With PBE, we obtain for an ultrathin sheet of MoTiS4 a theoretical band gap of 0.00 eV.

With r2SCAN, we obtain for Cd2Cr4O9F2 (C2/m) a largest atomic spin magnetic moment of 2.670 μ_B.

Calculations on ZnHgSTe (R3m) with MACE-MPA-0 (machine-learned potential) (remark: without LO-TO splitting) yield a highest phonon wavenumber at q = 0 (without LO–TO splitting) of 244 1/cm.

Calculations on TiTaNbN3 (P3m1) (at 5 GPa) with PET-OMAD-S (machine-learned potential) yield a volume of 9.9 Å3/atom.

With PBEsol, we obtain for Y2Sc2AlN5 (R3m) a heat of formation of -1.74 eV atom⁻¹.

Calculations on Ir2PtCoSi4 (Pm) with LDA (remark: doubtful: it includes the strain energy of another functional's geometry) yield a heat of formation of -0.72 eV atom⁻¹.

With rVV10, we obtain for molybdomenite (lead(II) selenite) (+1.6% biaxial strain in the (001) plane) a volume of 16.7 Å3/atom. In the lab, unstrained PbSeO3 (P21/m) shows a volume of 15.93 Å³/atom (diffraction).

With HSE06@PBE, we obtain for B2NP (Pmm2) (at 1.5 GPa) a theoretical minimum vertical band gap of 2.181 eV.

Calculations on SnCd2Se2Te (P3m1) (at 4.5 GPa) with r2SCAN yield a theoretical band gap of 0.00 eV.

With rSCAN, we obtain for ordered WSe1.5Te0.5 (P3m1) (remark: doubtful: it includes the strain energy of another functional's geometry) a heat of formation of -0.44 eV atom⁻¹.

With PBE, we obtain for ordered Ga0.5Al0.5Sb (C2/m) a lowest zone-centre optic mode frequency (negative when imaginary) of 35.08 1/cm.

With PBE, we obtain for CsCl-type ScAl (remark: without LO-TO splitting) a highest phonon wavenumber at q = 0 (without LO–TO splitting) of 283 1/cm.